According to EAM (force field), rhombohedral AgCo₇Ta₄ (space group R3̄m) (-2% uniaxial strain along [1-100]) has a volume per atom of 14 A^3/atom.

At the r2SCAN level, tetragonal CoGa₅U (space group P4/mmm) (+0.5% biaxial strain in the (001) plane) shows a volume per atom of 17 A^3/atom. Measurements on unstrained CoGa5U (P4/mmm) find a volume of 17.24 Å³/atom (diffraction).

According to HSE06, orthorhombic LaO₄SrV (space group Cmcm) has a magnetic moment of 0.3 μB/atom.

At the HSE06 level, La2ScInO6 (space group P21/c) (at 9 GPa) (remark: doubtful) shows a hole eff. mass (directional harmonic avg.) of 1.161 m_0.

At the MACE-MPA-0 (machine-learned potential) level, tetragonal Au₃Mn₂ (space group I4/mmm) shows an elastic tensor component C44 of 54.59 GPa and a Poisson's ratio (Voigt–Reuss–Hill average) of 0.376.

According to HSE06, rhombohedral CaS₂Sc (space group R3̄m) has a calculated band gap of 0.0 eV.

According to PBEsol, Ti4Mn (space group I4/m) (remark: without LO-TO splitting) has a maximum zone-center phonon frequency (no LO-TO splitting) of 282 cm^-1.

At the LAK level, orthorhombic P₁₄SnZn (space group Pnma) (-3% uniaxial strain along [010]) shows a calculated band gap of 1.5 eV. Experiment gives unstrained P14SnZn (Pnma) a band gap of 1.6 eV.